Simulation summary

crystal; space group; case; functional; remark; result; measured
Bi2O6ZnZr; P21/c, No. 14; -; r2SCAN+rVV10; -; "ρ_calc 8.21 g/cc; ΔE vs. competing phases 69 meV atom⁻¹; atomisation energy per atom 5.06 eV per atom"; -
C4Fe3Mn5; Amm2, No. 38; -; r2SCAN; -; ΔH_f 0.24 eV per atom; -
Ta5WAs3; Pnnm; -; r2SCAN; -; "ρ_calc 14.47 g/cc; ΔE vs. competing phases 130 meV atom⁻¹; atomisation energy per atom 6.61 eV per atom; density of states at the Fermi level 0.50 per eV per atom"; -
Ac2Cu2O5; Pbam, No. 55; -; r2SCAN+U; -; ΔH_f -2.45 eV per atom; -
BaNiO4Ti; Fmm2, No. 42; -; r2SCAN+U; -; calculated direct gap E_g^dir 1.58 eV; -
H3Pd4; Pm-3m, No. 221; -; r2SCAN; -; ΔH_f -0.06 eV per atom; -
FeNi2Zn; Fm-3m; (331) surface; r2SCAN; -; surface energy per unit area 2.01 J m-2; -
TaO; Pm-3m; -; r2SCAN; -; calculated E_gap 0.00 eV; -
AgAsInO5; P212121, No. 19; -; r2SCAN+rVV10; -; ΔH_f -1.21 eV per atom; -
CrNbO5; P-1, No. 2; -; r2SCAN+U+rVV10; -; "ρ_calc 4.21 g/cc; ΔE vs. competing phases 96 meV atom⁻¹"; -
Zn2In2Se5; C2; -; r2SCAN+rVV10; -; calculated direct gap E_g^dir 1.44 eV; -
CoCuNa2Se2; Pmma, No. 51; -; r2SCAN; -; ΔH_f -0.63 eV per atom; -
As3S6Sc; P1, No. 1; -; r2SCAN+rVV10; -; magnetic moment per atom 0.00 μB per atom; -
Ga3Si2Ti; Pmma, No. 51; -; r2SCAN; -; average volume per atom 17.1 Å^3/atom; -
CuFe4GaPt2; I4/mmm, No. 139; (110)-oriented surface; r2SCAN; -; surface energy per unit area 2.04 J m-2; -
B3K2Na3; P-4m2, No. 115; -; r2SCAN; the magnetic order is undecided; magnetic moment per atom 0.01 μB per atom; -
O2Sr; I4/m, No. 87; (110)-oriented surface; r2SCAN; -; surface energy per unit area 0.33 J m-2; -
NiRb2Se3; I4/mmm, No. 139; -; r2SCAN; -; ΔH_f -0.70 eV per atom; -
K2Nb4O11; C2/c; -; r2SCAN; -; calculated direct gap E_g^dir 3.22 eV; -
CoNi; Fd-3m; -; r2SCAN; -; "maximum atomic magnetic moment μ_max 1.95 μB; magnetization 1.39 T; absolute spin polarisation at the Fermi level 74 %; lowest energy among non-FM spin configurations, referenced to FM 99 meV per magnetic atom"; CoNi (Fm-3m): ordered moment = 1.8 μB (for Co, neutron diffraction), saturation moment per atom = 1.2 μB (extrapolated to 0 K and infinite field, magnetic induction)
Sr6CoRuSi; Cmcm; -; r2SCAN; -; magnetic moment per atom 0.00 μB per atom; -
O7STi2; Ibam, No. 72; -; r2SCAN+rVV10; -; magnetic moment per atom 0.00 μB per atom; -
CoGeLa; P4/nmm, No. 129; -; r2SCAN; -; "ρ_calc 7.07 g/cc; ΔE vs. competing phases 37 meV atom⁻¹; atomisation energy per atom 4.78 eV per atom; density of states at the Fermi level 0.43 per eV per atom"; -
K2O7Se2; C2/c, No. 15; -; HSE06; -; magnetic moment per atom 0.00 μB per atom; -
Co19IrY4; P-6m2, No. 187; -; r2SCAN with spin-orbit coupling, self-consistent; -; "K (self-consistent r2SCAN+SOC) 6.84 MJ/m³; E_MCA per magnetic atom (self-consistent r2SCAN+SOC) 0.757 meV"; -
GeS2; Cc; -; r2SCAN+rVV10; -; average volume per atom 24.6 Å^3/atom; GeS2 (I-42d): volume = 22.88 Å³/atom (diffraction)
BiCu5Y2; P21/m, No. 11; -; r2SCAN; -; average volume per atom 18.6 Å^3/atom; -
CoMn3P3; Cmc21, No. 36; -; r2SCAN+rVV10; -; "ρ_calc 5.83 g/cc; ΔE vs. competing phases 36 meV atom⁻¹; atomisation energy per atom 4.31 eV per atom; density of states at the Fermi level 0.38 per eV per atom"; -
Ti2N2S; P63/mmc; double counting: fixed, bands: pbesol, kelvin: 600; PBEsol+DMFT at 600 K with a fixed double counting, paramagnetic; -; "paramagnetic DMFT band gap 0.0 eV; largest persistent on-site moment along one axis in the paramagnetic DMFT solution 0.04 μB; maximum instantaneous local moment along a single axis (DMFT) 1.38 μB"; -
Ni2O5Si; Pm, No. 6; -; r2SCAN+U; -; "maximum atomic magnetic moment μ_max 1.68 μB; magnetization 0.06 T"; -
AlCu4GaIn2S8; P-4, No. 81; -; HSE06; -; calculated E_gap 1.87 eV; -
CuF6Pd2; Pbca, No. 61; -; r2SCAN; -; "maximum atomic magnetic moment μ_max 1.35 μB; magnetization 0.00 T; lowest energy among non-FM spin configurations, referenced to FM -74 meV per magnetic atom"; -